tetragonal PdAu₃ [No. 139] | r2SCAN | average volume per atom 16.8 A^3/atom
monoclinic GdNbO₄ [No. 13] | r2SCAN | band gap pressure coefficient 5.9 meV/GPa | calculated volume deformation potential of the band gap a_V -0.93 eV | calculated direct band gap deformation potential ∂E_g,dir/∂ln V -1.39 eV | logarithmic derivative of the magnetic moment with respect to volume 0.02 | incompressibility K 157 GPa [experimental value: GdNbO4 (C2/c): bulk modulus 164 GPa (powder, high-pressure X-ray diffraction)]
rhombohedral Na₆PdAu₂ [No. 166] | r2SCAN | Pd 4d PDOS per atom integrated over occupied states 9.7 | band center ε_4d − E_F of occupied Pd states -2.01 eV | Au 5d PDOS per atom integrated over occupied states 9.9 | band center ε_5d − E_F of occupied Au states -4.24 eV
CaY2F8 [P4/mmm] | r2SCAN | CBM effective mass 2.40 m_e